Computed values

rhombohedral antimony ((0001)-plane biaxial strain: +1.2%) was studied in PET-OMat-S (machine-learned potential) (remark: without LO-TO splitting), where its maximum zone-center phonon frequency (no LO-TO splitting) equals 147 cm-1. When Sb (R-3m) is measured, the highest zone-centre phonon is 150 cm⁻¹ (at room temperature, by Raman spectroscopy, on crystalline antimony of 99.999% purity).
Within GFN1-xTB (tight binding), hexagonal-diamond germanium (space group P6<sub>3</sub>/mmc) (remark: without LO-TO splitting) is found to have a maximum zone-center phonon frequency (no LO-TO splitting) of 230 cm-1. Experimentally, Ge (P63/mmc) has a highest zone-centre phonon of 299 cm⁻¹ (4-layer polytype, powder, Raman).
SnZnO<sub>2</sub> (space group P3m1) was studied in SevenNet-l3i5 (machine-learned potential) (remark: without LO-TO splitting), where its maximum zone-center phonon frequency (no LO-TO splitting) equals 505 cm-1.
SrHfO<sub>3</sub> (strontium hafnate) (space group R3m) (at a pressure of 20 GPa) was studied in PBEsol (remark: without LO-TO splitting), where its maximum zone-center phonon frequency (no LO-TO splitting) equals 735 cm-1.
Zn<sub>3</sub>STe<sub>2</sub> (space group P3m1) was studied in Stillinger-Weber (force field) (remark: without LO-TO splitting), where its maximum zone-center phonon frequency (no LO-TO splitting) equals 409 cm-1.
SiGe (space group P63/mmc) was studied in GFN1-xTB (tight binding) (remark: without LO-TO splitting), where its maximum zone-center phonon frequency (no LO-TO splitting) equals 208 cm-1. Experiment gives Si0.5Ge0.5 (diamond-type random alloy, Fd-3m) a highest zone-centre phonon of 490 cm⁻¹ (film, 300 K, Raman scattering).
NiPtCu6 (space group Fm-3m) was studied in r2SCAN (remark: without LO-TO splitting), where its maximum zone-center phonon frequency (no LO-TO splitting) equals 272 cm-1.
Within PBE, Al<sub>3</sub>Te<sub>4</sub> (space group Fd-3m) (remark: without LO-TO splitting) is found to have a maximum zone-center phonon frequency (no LO-TO splitting) of 304 cm-1.